Computed values

| Formula | Space group | System | experiment | Method | Remark | Result |
|---|---|---|---|---|---|---|
| Ti₂VC₃ | Immm, no. 71 | - | - | DFT-r2SCAN | doubtful: it includes the strain energy of another functional's geometry | formation energy -0.9 eV per atom |
| MnP₂GeSe₆ | C2, no. 5 | atomically thin sheet, 1-layer-thick film | - | DFT-PBE | - | maximum local spin moment 4.099 Bohr magnetons |
| NiTi2 | Fm-3m | - | - | DFT-PBE | - | density of states within about 0.4 eV of the Fermi energy 1.619 states/eV per atom |
| ordered CdSe₀.₅Te₀.₅ | R3m, no. 160 | - | - | r2SCANh | - | theoretical largest spacing between adjacent energy levels near the Fermi level 1.224 eV; theoretical energy of the lowest unoccupied state relative to the highest occupied state 1.224 eV |
| zinc-blende SiGe | F-43m | (110) surface, 5.9 Å film, hydrogen-capped | - | DFT-PBE | - | ionization potential 4.7 eV |
| (101) BaCo₂As₂ surface | I4/mmm, no. 139 | d_slab = 11.1 Å | - | PW91 | - | electron work function 3.6 eV |
| (001) ZrNi₄As₂ surface | P4₂/mnm, no. 136 | d_slab = 7.4 Å | - | DFT-PBEsol | - | ⟨d_NN⟩ 2.369 Å; film thickness (nucleus to nucleus) 5.918 Å; shortest nearest-neighbor distance 2.283 Å |
| GaAlNP | P3m1 | (11-20) surface, 7.1 Å film | - | DFT (LDA) | - | theoretical minimum direct energy gap 0.956 eV |
| Hf2CO | R-3m | (10-10) surface, 5.6 Å film | - | DFT-r2SCAN | doubtful: it includes the strain energy of another functional's geometry | E_surf 2.6 J/m^2 |
| (101) InTe surface | I4/mcm, no. 140 | d_slab = 8.1 Å | bulk InTe (I4/mcm): band gap = 0.22 eV (polycrystal, optical absorption) | DFT-PBEsol | - | theoretical minimum direct energy gap 0.536 eV |
| MoAl₅ | P6₃22, no. 182 | neutral point defect V_Al (site 2 of 3), 48-atom supercell, Mo-rich conditions | - | AM05 | doubtful: it includes the strain energy of another functional's geometry | energy of formation 1.9 eV |
| RbCd₄As₃ | C2/m, no. 12 | - | - | DFT-PBEsol | - | density of states within about 0.4 eV of the Fermi energy 0.082 states/eV per atom |